Calculated properties

Task: estimate the r²SCAN result for a B-for-C substitution (B_C) (site 1 of 5) in SiC (space group P3m1) (1 out of 20).
Answer: lattice constant a 3.084 Å, lattice constant c 12.68 Å, average nearest-neighbor distance at the 4-coordinate dopant site 1.947 Å and ΔV_atom/V_atom 1.152 %

Q: What does GGA-PBEsol give for the (1 1 0) double perovskite LiBa2ReO6 surface (space group Fm-3m) (slab thickness = 11.4 Å)?
A: The IP is 5.6 eV.

Task: estimate the PBE+D3(BJ) result for a two-dimensional crystal of ZrSnN2Cl2 (space group C2/m) (2-layer slab).
Answer: cleavage energy 0.3 J m⁻²

Task: estimate the GGA-PBEsol result for Ta2Nb4AsP5 (space group Cm).
Answer: calculated electronic gap between occupied and empty levels 0.023 eV

Q: What does GGA-PBEsol give for W3ZrGeSi4 (space group Cm)?
A: The volume per atom is 15 A^3/atom.

Q: What does LDA give for the (11-20) ordered Ga0.5Al0.5Sb surface (space group R3m) (slab thickness = 8.8 Å) (remark: doubtful: it includes the strain energy of another functional's geometry)?
A: The γ_surf is 0.7 J m⁻².

Q: What does SevenNet-0 (machine-learned potential) give for zinc-blende CdS (space group F-43m)?
A: The volume per atom is 26 A^3/atom.
In the lab, CdS (F-43m) shows a volume of 24.81 Å³/atom (diffraction).

Q: What does r²SCAN+D3(BJ)-ATM give for ZrTa3C4 (space group Pm-3m)?
A: The incompressibility is 317 GPa.